DFT results

Q: What does HSE06 hybrid DFT give for As4 Cu3 La3 [I4̄3d]?
A: The calculated band gap is 0.9 eV.

Q: What does HSE06 hybrid DFT give for Zn(IO3)2 [P21]?
A: The calculated band gap is 4.6 eV.
Experimentally, Zn(IO3)2 (P21) has a band gap of 3.9 eV (powder, optical absorption edge).

Q: What does DFT (PBE) give for CoPdO₂ delafossite?
A: The calculated band gap is 0.0 eV.
Experiment gives it a band gap of 0 eV (delafossite, metallic, no gap).

Task: estimate the HSE06 hybrid DFT result for Ba1 O6 Po1 Ra2 [Fm3̄m].
Answer: calculated band gap 3.6 eV

Task: estimate the G0W0 with spin-orbit coupling result for Ni2In-type SrF₂.
Answer: calculated band gap 10.3 eV

Task: estimate the r2SCAN+D4 result for Bi4Al3I13 [Cm].
Answer: calculated band gap 1.6 eV

Task: estimate the HSE06 hybrid DFT result for Ga6Te7I4 [Imm2].
Answer: calculated band gap 1.3 eV

Task: estimate the HSE06 hybrid DFT result for Ca2ThO4 [Pbam].
Answer: calculated band gap 5.4 eV